Computed values

formula & symmetry & case & functional & remark & result & measured \\
\hline
trigonal ordered Ga$_{0.875}$Al$_{0.125}$S & P3m1, no. 156 & - & MACE-MPA-0+D3(BJ) (machine-learned potential) & - & volume 22 A^3/atom & - \\
cubic Cr$_{2}$FeGa & F-43m, no. 216 & - & BLYP & doubtful & theoretical energy gap 0.0 eV & - \\
rhombohedral CsFeF$_{6}$ & R-3m, no. 166 & - & GW (G0W0@r²SCAN) & - & theoretical energy gap 5.3 eV & - \\
rhombohedral MnCo$_{2}$Al$_{4}$ & R-3m, no. 166 & - & LDA & - & electronic DOS in a window of about ±0.2 eV centered on the Fermi energy 0.448 states/eV per atom; spin polarisation of the electronic states near the Fermi level -18.27 %; largest on-site spin moment 2.494 μ_B & - \\
triclinic SrAg$_{2}$SiS$_{3}$Se & P1, no. 1 & - & HSE12 & - & theoretical energy gap 1.9 eV & - \\
rhombohedral Zr$_{4}$SiN$_{5}$ & R-3m, no. 166 & at p = 2 GPa & GGA-PBEsol & - & volume 11 A^3/atom & - \\
triclinic ZnIn$_{3}$AsTe$_{4}$ & P1, no. 1 & - & PET-OMAD-S (machine-learned potential) & - & volume 32 A^3/atom & - \\
rhombohedral ordered Cd$_{0.6}$Zn$_{0.4}$S$_{0.2}$Te$_{0.8}$ & R3m, no. 160 & - & Stillinger-Weber (force field) & - & lowest optical-branch frequency at the BZ center (negative for an imaginary mode) 32.44 cm^-1 & - \\
orthorhombic PbTi$_{2}$SnO$_{6}$ & Amm2, no. 38 & under uniaxial strain of -1.5% in the [100] direction, other dimensions fixed & HSE & doubtful & orientationally averaged effective hole mass (harmonic average) 0.612 m_0 & - \\
Mo2WSi3C6 & P3m1 & - & PET-OMat-S (machine-learned potential) & without LO-TO splitting & maximum zone-center phonon frequency (no LO-TO splitting) 828 cm^-1 & - \\
rhombohedral Sr$_{2}$OsBiO$_{6}$ & R-3, no. 148 & - & LAK & doubtful: the run may have ended in a false, metastable or unconverged electronic or spin state & magnetic moment per atom 0.0 μB per atom & - \\
tetragonal FeCo$_{2}$Ge & P4/mmm, no. 123 & ε$_{biax}$ = +0.8% in the (001) plane & r²SCAN & - & electronic DOS in a window of about ±0.2 eV centered on the Fermi energy 0.268 states/eV per atom; Fermi-surface average of v$_{F}$ 5.728 10⁵ m/s; spin polarisation of the electronic states near the Fermi level 21.23 %; largest on-site spin moment 3.043 μ_B & - \\
rhombohedral Hg$_{2}$Be$_{3}$Se$_{5}$ & R3m, no. 160 & - & HSE & - & theoretical energy gap 0.8 eV & - \\
L12 FePt$_{3}$ & - & ε$_{biax}$ = +1.6% in the (001) plane & SevenNet-0 (machine-learned potential) & not the ground state & volume 15 A^3/atom & unstrained FePt3 (Pm-3m): volume 14.42 Å³/atom (diffraction) \\
SnZnAg$_{2}$STe$_{3}$ & Cm & -1% (001) biaxial strain & r²SCAN & - & strain energy 0.924 meV/atom; direction-averaged in-plane stress σ$_{ip}$ (positive for tension) -0.496 GPa & - \\
trigonal carbon diselenide (CSe$_{2}$) & P-3m1, no. 164 & - & HSE & doubtful: it includes the strain energy of another functional's geometry & formation energy 1.6 eV/atom & - \\
tetragonal MnRh$_{2}$Ga$_{4}$ & P4/mmm, no. 123 & - & LDA & - & magnetic moment per atom 0.0 μB per atom & - \\
cubic Cs$_{2}$LiYI$_{6}$ & Fm-3m, no. 225 & +2% uniaxial deformation along [110] & MACE-MPA-0 (machine-learned potential) & - & strain energy 0.696 meV/atom; stress along the uniaxial loading direction (positive for tension) 0.237 GPa & - \\
cubic HfAuZn$_{4}$ & F-43m, no. 216 & - & HSE & doubtful: it includes the strain energy of another functional's geometry & formation energy 0.0 eV/atom & - \\
orthorhombic MnFe$_{3}$Co$_{2}$Ni$_{2}$ & Amm2, no. 38 & at p = 20 GPa & GGA-PBEsol & - & electronic DOS in a window of about ±0.2 eV centered on the Fermi energy 1.151 states/eV per atom; spin polarisation of the electronic states near the Fermi level 23.71 %; largest on-site spin moment 2.041 μ_B & - \\
orthorhombic La$_{2}$HfSn$_{2}$ & Immm, no. 71 & - & GGA-PBEsol & - & lowest optical-branch frequency at the BZ center (negative for an imaginary mode) 64.31 cm^-1 & - \\
Zr3FeCu & Fmmm & - & PET-OMat-S (machine-learned potential) & - & formation energy -0.1 eV/atom & - \\
monoclinic Mo$_{2}$WRu$_{4}$Co & C2/m, no. 12 & at p = 10 GPa & PET-MAD-S 1.6 (machine-learned potential) & - & volume 13 A^3/atom & - \\
orthorhombic Nb$_{3}$GaN & Cmcm, no. 63 & - & PET-MAD-S 1.6 (machine-learned potential) & - & formation energy -0.8 eV/atom & - \\